- wurtzite cadmium telluride (P63mc), (10-10) slab, 12.1 Å thin film: GGA-PBE electron affinity 4.09 eV [expt.: CdTe (F-43m): electron affinity 4.28 eV]
- In2AlSb3 (I-4m2), (100) slab, 9.1 Å thin film: HSE06@PBE electron affinity 3.65 eV
- GeSb2Se4 (R3m), sheet, 1 layer: rev-vdW-DF2 (remark: doubtful) electron affinity 4.97 eV
- aluminum chloride, Se_Cl defect in a sheet, +1% in-plane biaxial strain, 4.17% Se doping: HSE06@PBE electron affinity 5.61 eV
- BiSbS3 (R3m), sheet, 2-layer stack: DFT-LDA (remark: doubtful) electron affinity 5.54 eV
- Y2ScGaN4 (Cm), (010) slab, 6.5 Å thin film: PW91 electron affinity 1.54 eV
- wolframite-type scandium tantalate (P2/c), (001) slab, 10.2 Å thin film: GGA-PBEsol electron affinity 3.45 eV
- boron nitride (P-6m2), sheet, 3-layer stack: HSE06@PBE electron affinity 0.83 eV [expt.: BN (cubic, F-43m): electron affinity -0.3 eV]
- α-NaFeO2-type potassium bismuth sulfide, (11-20) slab, 6.1 Å thin film: LAK electron affinity 3.35 eV
- brookite TiO2 (Pbca), (010) surface, 4.6 Å film: DFT-LDA electron affinity 5.12 eV [expt.: TiO2 (rutile, P42/mnm): electron affinity 3.9 eV (approximate)]
- phosphorus, Sb_P defect in a sheet, +0.8% in-plane biaxial strain, 3.12% Sb doping: GGA-PBE (remark: doubtful) electron affinity 4.05 eV
- InCu3O2 (R-3m), (0001) slab, 13.0 Å thin film: GGA-PBEsol electron affinity 4.04 eV
- Cd2SeTe (Pmn21), (100) slab, 4.4 Å thin film: PBE0@PBE electron affinity 2.98 eV
- zinc telluride (F-43m), (110) slab, 6.4 Å thin film: GGA-PBE electron affinity 3.47 eV [expt.: ZnTe (cubic, F-43m): electron affinity 3.5 eV]
- Sr2HfZrO6 (I4/m), (100) slab, 5.7 Å thin film: optB88-vdW electron affinity 1.30 eV
- α-potassium borohydride (F-43m), (110) slab, 9.5 Å thin film: GGA-PBE electron affinity 1.22 eV